Computed values

Q: What does DFT (LDA) give for La3Sb2S (P-3m1)?
A: The computed band gap Eg is 0.00 eV.

Task: estimate the GW (G0W0 from r²SCAN) result for Ba₂CdO₃ (Immm).
Answer: computed band gap Eg 2.99 eV

Q: What does rev-vdW-DF2 give for NaKInGaF₆ (F4̄3m)?
A: The computed band gap Eg is 4.02 eV.

Task: estimate the DSH result for BaMgTeSe (Pm).
Answer: computed band gap Eg 2.81 eV

Q: What does DFT-HSE06 give for LaNiCu₂ (R3̄m) (on the lattice of SrNiCu2)?
A: The computed band gap Eg is 0.00 eV.

Q: What does DSH give for SnTiO₃ (P2₁/m) (+2.4% biaxial strain in the (010) plane)?
A: The computed band gap Eg is 3.88 eV.
In the lab, unstrained SnTiO3 (R-3) shows a band gap of 1.82 eV (powder, diffuse reflectance).

Q: What does HISS+SOC give for Zr₄CN₃ (Pm)?
A: The computed band gap Eg is 0.00 eV.

Task: estimate the DD-RSH-CAM result for PoTeSe₄ (C2).
Answer: computed band gap Eg 0.95 eV

Task: estimate the M08-HX result for Be₂Al₂Si₂P₅N (P1) (-2.4% uniaxial strain along [100]).
Answer: computed band gap Eg 3.71 eV

Task: estimate the DD-r²SCANH result for Na₃In₃SeS₅ (P31m).
Answer: computed band gap Eg 3.36 eV

Task: estimate the DFT-HSE06 result for MgTe (magnesium telluride) (F4̄3m) (+4.5% shear strain between [001] and [110]).
Answer: computed band gap Eg 3.11 eV
Experimentally, unstrained MgTe (F-43m) has a band gap of 3.5 eV (quoted in the Experimental column of Table 1).

Task: estimate the DFT-HSE06 result for InGaSb2 (P2/m).
Answer: computed band gap Eg 0.00 eV
Experiment gives Ga0.5In0.5Sb (alloy, F-43m) a band gap of 0.34 eV.

Task: estimate the DFT-HSE06 result for Cd₃Mg₂Te₅ (R3m).
Answer: computed band gap Eg 1.93 eV
In experiments on Cd0.6Mg0.4Te (alloy, F-43m), the band gap is 2.35 eV (film, 5 K).

Task: estimate the MS1 result for ZnSiN₂ (zinc silicon nitride) (R3m) (+4.5% shear strain between [1-100] and [0001]).
Answer: computed band gap Eg 0.97 eV

Q: What does HSE06+D3(BJ) give for BiTlSe3 (R3m)?
A: The computed band gap Eg is 0.59 eV.

Q: What does HISS give for TiNb₃C₂ (P3m1)?
A: The computed band gap Eg is 0.00 eV.

Q: What does M11 give for YIn₂ScN₄ (Pm) (on the lattice of YIn2GaN4)?
A: The computed band gap Eg is 7.44 eV.

Task: estimate the DD-r²SCANH result for Na₃InI₂Cl₄ (P1̄) (+3% biaxial strain in the (001) plane).
Answer: computed band gap Eg 4.69 eV

Task: estimate the WC result for Zn₃SSe₂ (P3m1).
Answer: computed band gap Eg 1.60 eV

Q: What does HISS give for Ta₃VW₂C₃ (P3m1)?
A: The computed band gap Eg is 0.00 eV.

Task: estimate the r²SCAN+D3(BJ) result for CrIrSe (Cmcm).
Answer: computed band gap Eg 0.00 eV

Q: What does HISS give for Mn₂OsSi (F4̄3m) (remark: not the ground state)?
A: The computed band gap Eg is 0.00 eV.

Q: What does DFT-HSE06 give for Ca2SiTe4 (I-42m)?
A: The computed band gap Eg is 2.18 eV.

Q: What does DFT (LDA) give for SrCuGe (P6₃/mmc) (+1.6% biaxial strain in the (11-20) plane, other dimensions held)?
A: The computed band gap Eg is 0.00 eV.

Task: estimate the optB88-vdW result for TaNb5As2P4 (Imm2).
Answer: computed band gap Eg 0.00 eV

Q: What does CAM-B3LYP give for AgAlS₂ (silver aluminum sulfide) (P4̄m2)?
A: The computed band gap Eg is 5.63 eV.
As measured, AgAlS2 (I-42d) has a band gap of 3.19 eV (the energy of the direct band-edge exciton, at 300 K, by thermoreflectance spectroscopy, on a single crystal).

Q: What does HSE06+D3(BJ) give for GaTe (gallium telluride) (R3̄m) (+1.5% uniaxial strain along [11-20], other dimensions held)?
A: The computed band gap Eg is 0.43 eV.
In experiments on unstrained GaTe (layered, C2/m), the band gap is 1.8 eV (0 K).

Task: estimate the mBJ result for half-Heusler TiIrSb (F-43m) (+2.4% uniaxial strain along [110]).
Answer: computed band gap Eg 1.04 eV
Experiment gives unstrained TiIrSb (F-43m) an optical gap of 2.4 eV (diffuse reflectance).

Task: estimate the vdW-DF-C09 result for K₂NaLiSSe (Pmm2).
Answer: computed band gap Eg 2.58 eV

Task: estimate the DFT-r2SCAN result for MgCdSi₂S₆ (R3).
Answer: computed band gap Eg 1.79 eV

Task: estimate the TASK result for CsAcF₄ (P4/mmm) (+3% uniaxial strain along [001], other dimensions held).
Answer: computed band gap Eg 9.04 eV

Task: estimate the PBEsol+D3(BJ) result for Cd₄SSeTe₂ (P4̄2m).
Answer: computed band gap Eg 0.36 eV